DFT results

Compound, Space group, System, Functional, Remark, Result, expt.
C₆H₄ClNO, #4, -, rVV10, -, computed bandgap 0.51 eV, -
GaMnCu₂, #225, -, r²SCAN, -, atomic volume 13.0 Å^3/atom, -
Pt3Co5Pd2, P3m1, -, PET-OMat-S (machine-learned potential), -, atomic volume 13.5 Å^3/atom, -
Mo₄Cr₂Ta₃, #164, under uniaxial strain of +1.5% in the [1-100] direction, r²SCAN+SOC, -, D(E) averaged from about 0.2 eV below to about 0.2 eV above E_F 0.562 states/eV per atom, -
BaMo2O4, I41/amd, on the lattice of CaMo2O4, PBEsol, -, largest atomic spin magnetic moment 1.165 μB, -
C₁₈H₁₀Cl₂, #2, -, r²SCAN+rVV10, -, computed lowest direct band-gap energy E_dir 1.263 eV, -
CaSiP₂O₈, #15, -, PBEsol, -, atomic volume 11.1 Å^3/atom, -
CdPb₄S₂Se₃, #160, external pressure of 4 GPa, PBEsol, -, atomic volume 24.5 Å^3/atom, -
C₅H₅BrClN, #29, external pressure of 0.5 GPa, r²SCAN+D3(BJ), -, atomic volume 11.9 Å^3/atom, "C5H5BrClN (Pca21) at ambient pressure: volume 12.89 Å³/atom (297 K, diffraction)"
Ni₃Au₇, #12, -, LDA, doubtful: it includes the strain energy of another functional's geometry, ΔH_f 0.13 eV per atom, -
Rb2TeO2F4, I4/m, -0.75% uniaxial strain along [100], GW (G0W0@r²SCAN), -, threshold energy for strong absorption (10 per micrometer) 8.419 eV; optical reflectance for 589 nm light 3.158 %; real refractive index (589 nm) 1.432; k at 589 nm 0.000; real refractive index (193 nm) 1.512; k at 193 nm 0.000, -
SnCdPb₂S₄, #99, +1% (001) biaxial strain, LAK, -, computed lowest direct band-gap energy E_dir 0.475 eV, -
VNbCN, C2/m, -, PET-MAD-S 1.6 (machine-learned potential), -, "G_VRH 130.1 GPa; Young's modulus (Voigt–Reuss–Hill average) 333.9 GPa; VRH Poisson's ratio 0.284; speed of sound (longitudinal, polycrystalline) 7.853 km/s; polycrystalline transverse sound velocity 4.315 km/s; Debye temperature from elastic constants 662.6 K", -
CH3F, P21/c, -, LDA, -, computed bandgap 6.45 eV, -
In₅PAs₃Sb, #44, -, MS-PBEl, -, computed bandgap 0.00 eV, -
Al₄Ni₂CuIr, #166, -, r²SCAN, -, "elastic modulus C33 355.3 GPa; elastic modulus C44 75.33 GPa; VRH Poisson's ratio 0.290; speed of sound (longitudinal, polycrystalline) 6.119 km/s; polycrystalline transverse sound velocity 3.330 km/s; Debye temperature from elastic constants 476.4 K", -
Nb4AlGa, Cmmm, -, PET-OMat-S (machine-learned potential), -, atomic volume 17.5 Å^3/atom, -
Pb₂GeSi, #160, -, PET-MAD-S 1.6 (machine-learned potential), -, lowest Γ-point phonon frequency excluding acoustic modes (imaginary reported as negative) 21.31 1/cm, -
AlGa₄In₂P₇, #160, -, PET-OMAD-S (machine-learned potential), -, G_VRH 37.39 GPa; Young's modulus (Voigt–Reuss–Hill average) 95.88 GPa; elastic modulus C11 129.2 GPa; elastic modulus C12 47.85 GPa; elastic modulus C13 40.23 GPa; elastic modulus C33 145.8 GPa, -
CaPdCl4, I4/mcm, -, PBEsol, -, ΔH_f -1.45 eV per atom, -
TaWSi2C4, P3m1, -, PET-OMAD-S (machine-learned potential), -, lowest Γ-point phonon frequency excluding acoustic modes (imaginary reported as negative) 80.34 1/cm, -
PbSi₄C, #156, -, r²SCAN, -, computed bandgap 0.00 eV, -
MgCd₇S₆Se₂, #156, -, SevenNet-0 (machine-learned potential), -, ΔH_f -0.72 eV per atom, -
Ti₂Pb₂O₅, #123, -, vdW-DF3-opt2, -, lowest Γ-point phonon frequency excluding acoustic modes (imaginary reported as negative) -157.2 1/cm, -
beta-brass (ZnCu), -, +1.5% (111) biaxial strain, PET-OMAD-S (machine-learned potential), -, lowest Γ-point phonon frequency excluding acoustic modes (imaginary reported as negative) 186.9 1/cm, -
Mg2Si, Pnma, at 4 GPa, HSE06, -, D(E) averaged from about 0.4 eV below to about 0.4 eV above E_F 0.122 states/eV per atom, -
Ir₂W, #12, fixed WCo₂ cell, r²SCAN, -, D(E) averaged from about 0.2 eV below to about 0.2 eV above E_F 0.578 states/eV per atom, -
Cd₃Cu₂Mn₃, #71, -, LDA, -, net magnetization 1.38 μB/atom, -
NaAlSi, P4/nmm, +2% biaxial strain in the (001) plane, r²SCAN, -, atomic volume 21.2 Å^3/atom, unstrained NaAlSi (P4/nmm): volume 21.03 Å³/atom (diffraction)
cubic CaSiO3 perovskite, Pm-3m, at 9 GPa, PBEsol, -, directional harmonic mean hole mass ⟨1/m_h*⟩⁻¹ 0.842 m_0, -
Cu₆GdLaCa, #194, -, HISS, -, net magnetization 0.86 μB/atom, -
AlTi₄C₂Se, #187, -, WC, -, D(E) averaged from about 0.2 eV below to about 0.2 eV above E_F 0.272 states/eV per atom, -